CsBi (P4_122, no. 91) by DFT (PBE) => formation energy from the elements -0.35 eV atom⁻¹
MgNiRh2B (P4/mbm, no. 127) by r2SCAN meta-GGA => formation energy from the elements -0.46 eV atom⁻¹
Li4ZrNbN4 (P2/m, no. 10) by r2SCAN meta-GGA => formation energy from the elements -1.12 eV atom⁻¹
CsTaN2Br6 (R3m) by r2SCAN+rVV10 => formation energy from the elements -1.09 eV atom⁻¹
FeTlAs (Cmme, no. 67) by r2SCAN+rVV10 => formation energy from the elements -0.06 eV atom⁻¹
Sc2RhSi2 (C2/c) by r2SCAN meta-GGA => formation energy from the elements -0.99 eV atom⁻¹
AcAu2 (I4/mmm) by r2SCAN meta-GGA => formation energy from the elements -0.80 eV atom⁻¹
SnS2 (I-42d) by r2SCAN+rVV10 => formation energy from the elements -0.41 eV atom⁻¹; vs measured: SnS2 (berndtite, P-3m1): formation enthalpy = -40 kcal/mol, or -0.578 eV/atom
YbAuIn (P-62m, no. 189) by DFT (PBE) => formation energy from the elements -0.68 eV atom⁻¹
L12 LaPb3 (Pm-3m) by r2SCAN meta-GGA => formation energy from the elements -0.55 eV atom⁻¹; vs measured: formation enthalpy = -229.3 kJ/mol (300 K, direct isoperibol calorimetry)
Heusler MgNi2Sn by r2SCAN meta-GGA => formation energy from the elements -0.23 eV atom⁻¹
RbNiCl3 (P63/mmc) by r2SCAN+rVV10 => formation energy from the elements -1.64 eV atom⁻¹
K2CrO3 (Cmc21) by r2SCAN meta-GGA => formation energy from the elements -2.02 eV atom⁻¹
Ba2PdF6 (Cmce) by r2SCAN meta-GGA => formation energy from the elements -3.27 eV atom⁻¹
α-CdSO4 (Pmn21) by r2SCAN meta-GGA => formation energy from the elements -1.53 eV atom⁻¹; vs measured: formation enthalpy = -222.5 kcal/mol (298 K)
U3O8 (Cmcm, no. 63) by r2SCAN+U => formation energy from the elements -3.37 eV atom⁻¹; vs measured: U3O8 (α, Amm2): formation enthalpy = -854.1 kcal/mol (298 K, combustion calorimetry)
K6MgBi3 (P6_3/mmc, no. 194) by DFT (PBEsol) => formation energy from the elements -0.33 eV atom⁻¹
Nb5Ni4P4 (I4/m, no. 87) by r2SCAN meta-GGA => formation energy from the elements -0.93 eV atom⁻¹
Er2HgSb2 (P4/nmm, no. 129), ISPIN = 1 by r2SCAN meta-GGA => formation energy from the elements -0.97 eV atom⁻¹
EuCr2SiB5 (Imm2) by DFT (PBE) => formation energy from the elements -0.36 eV atom⁻¹
Sr2TaMoO6 (I4/m) by r2SCAN+U => formation energy from the elements -3.10 eV atom⁻¹
BaZn2Ga2 (I4/mmm, no. 139) by r2SCAN meta-GGA => formation energy from the elements -0.36 eV atom⁻¹
Fe2CrVO6 (R3, no. 146) by r2SCAN meta-GGA => formation energy from the elements -2.12 eV atom⁻¹
BaAl2 (Fd-3m) by r2SCAN+rVV10 => formation energy from the elements -0.26 eV atom⁻¹
K3VO3S (P2_1/m, no. 11) by r2SCAN meta-GGA => formation energy from the elements -2.17 eV atom⁻¹
PbSe2F10 (P-4m2, no. 115) by r2SCAN meta-GGA => formation energy from the elements -1.94 eV atom⁻¹
YRhB4 (Pbam, no. 55) by r2SCAN meta-GGA => formation energy from the elements -0.67 eV atom⁻¹
NiAs-type MnO (P6_3/mmc, no. 194) by r2SCAN meta-GGA => formation energy from the elements -1.78 eV atom⁻¹; vs measured: MnO (manganosite, Fm-3m): formation enthalpy = -92 kcal/mol, or -1.99 eV/atom (298 K)
K2NiP2 (Cmcm, no. 63) by r2SCANh => formation energy from the elements -0.61 eV atom⁻¹
Sr4CoO5 (P2_1/m, no. 11) by r2SCAN+U => formation energy from the elements -2.65 eV atom⁻¹
K3Mg2PbBi3 (P2/c, no. 13) by r2SCAN+rVV10 => formation energy from the elements -0.49 eV atom⁻¹
CsRbPtC2 (P-3m1, no. 164) by r2SCAN+rVV10 => formation energy from the elements -0.14 eV atom⁻¹